First-principles data

ordered Sn0.4Ge0.3Si0.3 (space group R3m, No. 160) | GFN1-xTB (tight binding) (remark: without LO-TO splitting) | highest Γ-point phonon frequency 364 1/cm
Ta6CN2 (space group P312, No. 149), -1.6% isotropic strain within the (10-10) plane | r2SCAN | near-Fermi-level density of states (DOS, window half-width ≈ 0.2 eV) 0.279 states/eV per atom | elastic strain energy 13.12 meV/atom | average in-plane stress (σxx + σyy)/2 (tensile > 0) -9.749 GPa
Ti4C3N (space group R-3m, No. 166) | PET-OMat-S (machine-learned potential) | E_form -1.13 eV/atom
ScTa3Fe8 (space group P3m1, No. 156), spin-restricted | PBEsol | near-Fermi-level density of states (DOS, window half-width ≈ 0.4 eV) 1.450 states/eV per atom
IrPtAgAl (space group P4mm, No. 99) | PBE | Debye temperature derived from elastic moduli 265.4 K
CdI2 (space group P4_2/nmc, No. 137) | HSE06 | calculated electronic band gap 3.17 eV; vs experimental value: CdI2 (P63mc): band gap = 3.2 eV (an indirect gap, at an unstated temperature, by optical absorption, on a single crystal)
ordered Hf0.75Zr0.25Se2 (space group C2/m, No. 12), ordered, space group C2/m | PBE+D3(BJ) | mean atomic volume 24.3 Å3/atom
ordered HfSe0.75S1.25, 2D sheet, in-plane εxx = εyy = -1.2% | PBEsol | E_vac − E_VBM 5.73 eV
ordered In0.5Ga0.5P (space group P3m1, No. 156), -1.2% isotropic strain within the (0001) plane | r2SCAN | elastic strain energy 3.623 meV/atom | average in-plane stress (σxx + σyy)/2 (tensile > 0) -2.082 GPa
Al2CS (space group R-3m, No. 166) | PBEsol | D(EF) 0.026 states/eV per atom
Li3AuCl4 (space group I4/mmm, No. 139) | PET-OMat-S (machine-learned potential) | bulk modulus 32 GPa
Sn3Ge4Si5 (space group P3m1, No. 156) | GFN1-xTB (tight binding) | elastic modulus C44 21.21 GPa | Poisson's ratio (Voigt–Reuss–Hill average) 0.306 | theoretical Vickers hardness (Hv, empirical model) 4.284 GPa | isotropic aggregate VP 4.862 km/s | transverse acoustic velocity vT in polycrystalline form 2.568 km/s | Debye temperature derived from elastic moduli 291.1 K
Be2ZnBr6 (space group C222) | r2SCAN (remark: doubtful) | harmonic average of the effective mass of holes over crystal directions 2.112 m_0
Na2LiFeF6 (space group P2_1/c, No. 14) | PBE+U | lattice constant a 5.420 Å | cell parameter along the b axis 5.588 Å | c-axis lattice parameter 9.437 Å | angle between the a and c axes of the conventional cell 124.7 degrees
HfNbTi2O8 (space group P2, No. 3) | PBEsol | net magnetization 0.04 μ_B/atom
ordered WS0.75Se1.25 (space group P3m1, No. 156), P3m1 chemical order, 15% hetero-pairs | PET-OMAD-S+D3(BJ) (machine-learned potential) | E_form -0.74 eV/atom
rock-salt KCl (space group Fm-3m) | optB88-vdW | mean atomic volume 30.5 Å3/atom; vs experimental value: volume = 30.94 Å³/atom (diffraction)
Y2GeSiO7 (space group Cm, No. 8), -1% isotropic strain within the (010) plane | HSE06@PBE | calculated electronic band gap 6.20 eV
PdCdSi (space group Fmmm), at 4.5 GPa | PET-MAD-S 1.6 (machine-learned potential) | mean atomic volume 16.4 Å3/atom
ordered GeTe0.5Se0.5, 2D sheet, +2% uniaxial strain along the shortest lattice vector | PBE | lateral strain ε_lat (in-plane) -1.348 %
NaLiSO (space group P3m1) | PBE | mean atomic volume 17.1 Å3/atom
GeSi2 (space group I-4m2, No. 119), +1% (001) biaxial strain, out-of-plane dimension fixed | MACE-MPA-0 (machine-learned potential) (remark: without LO-TO splitting) | highest Γ-point phonon frequency 380 1/cm
InCu3O2 (space group P2, No. 3), +3.6% isotropic strain within the (001) plane | PBE | distance from oxygen to the furthest atom in its first coordination sphere 1.903 Å | εzz (z normal to the (001) plane) -6.040 %
ZrCrN2 (space group P-3m1, No. 164) | PBE (remark: not the ground state; doubtful: it includes the strain energy of another functional's geometry) | E_form -0.94 eV/atom
LaPd5 (space group P6/mmm) | r²SCAN+rVV10 | elastic modulus C33 229.2 GPa | elastic modulus C44 50.51 GPa | Poisson's ratio (Voigt–Reuss–Hill average) 0.349 | isotropic aggregate VP 4.562 km/s | transverse acoustic velocity vT in polycrystalline form 2.195 km/s | Debye temperature derived from elastic moduli 279.4 K
ordered Sc0.5Ga0.5N (space group P3m1, No. 156) | PBE | density 5.556 g/cm³ | mean NN distance 2.190 Å | lattice constant a 3.133 Å | c-axis lattice parameter 15.05 Å | mean bond length between the Ga site and its 6 nearest neighbours 2.175 Å
In2TeSe, sheet | PBEsol (remark: doubtful) | CBM depth below vacuum 4.20 eV
GaGe (space group P6_3/mmc, No. 194) | r2SCAN | mean atomic volume 19.4 Å3/atom
Sb2Sn2O7 (space group Fd-3m) | r2SCAN | electron effective mass m* 0.40 m_0
ordered W0.5Mo0.5S2 (space group P-6m2, No. 187) | PBE+D3(BJ) | lattice constant a 3.151 Å | c-axis lattice parameter 12.09 Å | density 6.517 g/cm³ | mean NN distance 2.403 Å
ordered KCaAs0.5P0.5 (space group P4mm, No. 99) | PBE | G_VRH 10.91 GPa | Young's modulus (Voigt–Reuss–Hill average) 28.30 GPa | elastic modulus C11 48.11 GPa | elastic modulus C12 3.63 GPa | elastic modulus C13 16.95 GPa
cubic HfO2 (space group Fm-3m, No. 225), external pressure of 4 GPa | HSE06 | calculated electronic band gap 5.47 eV; vs experimental value: HfO2 (phase not stated) at ambient pressure: band gap = 5.68 eV